Computed values

We ran PBEsol on SO<sub>3</sub> in R-3c and found that its volume is 7.8 Å³/atom. In experiments on SO3 (Pna21), the volume is 14.34 Å³/atom (diffraction).
We ran LDA on RbAlS<sub>2</sub> (rubidium aluminum sulfide) in Ama2 and found that its electron effective mass is 0.34 m_e.
We ran PBEsol on Np<sub>2</sub>Te<sub>5</sub> (neptunium telluride) in P4<sub>2</sub>/nmc (+1% [110] uniaxial strain) and found that its volume is 27.7 Å³/atom.
We ran PBEsol on PtNi3Ge2 in P-6m2 and found that its volume is 12.7 Å³/atom.
We ran N12 on Sr2TaNO3 in Immm (-1.5% biaxial strain in the (001) plane) and found that its calculated band gap is 0.70 eV.
We ran r²SCAN on the Hf-Fe-Sn compound HfFe<sub>2</sub>Sn<sub>3</sub> in Cmmm and found that its formation energy is 0.20 eV/atom.
When the Mo-Cr-Fe compound Mo<sub>2</sub>Cr<sub>3</sub>Fe in R-3m is calculated with optPBE-vdW (remark: doubtful: it includes the strain energy of another functional's geometry), the formation energy is 0.08 eV/atom.
We ran rev-vdW-DF2+U on GeTiO<sub>3</sub> in Pm-3m and found that its lowest optical phonon at the zone centre (negative if imaginary) is -211.5 cm⁻¹, its onset of strong absorption (10 per μm) is 2.954 eV, its reflectance at 589 nm is 30.57 %, its refractive index at 589 nm is 3.473, its extinction coefficient at 589 nm is 0.012 and its refractive index at 193 nm is 1.348.
We ran PBEsol on CoPd3 in Cmmm (remark: doubtful) and found that its magnetocrystalline anisotropy (positive for an easy axis) is 0.021 meV/atom and its magnetocrystalline anisotropy per volume (positive for an easy axis) is 0.245 MJ/m³. In experiments on Co0.25Pd0.75 (alloy, Fm-3m), the magnetic anisotropy constant is 0.07 MJ/m³ (perpendicular film anisotropy Ku = MsHk/2, 50 nm sputtered film on MgO seed, nominal composition, approximate).
We ran PBEsol on the Ta-Ni compound Ta<sub>4</sub>Ni in Fmmm and found that its density of states within about 0.2 eV of the Fermi level is 1.118 states/eV per atom.
When InGaCrAlO<sub>6</sub> in R3 (spiral magnetic structure, 120° turn angle) is calculated with HISS, the calculated band gap is 5.35 eV.
When Sr<sub>4</sub>Rh<sub>2</sub>Au<sub>2</sub>CN in I4/mmm is calculated with r²SCAN, the elastic constant C33 is 277.8 GPa, the elastic constant C44 is 20.27 GPa, the Poisson's ratio (Hill average) is 0.287, the longitudinal speed of sound in a polycrystal is 4.028 km/s, the transverse speed of sound in a polycrystal is 2.200 km/s and the elastic Debye temperature is 259.2 K.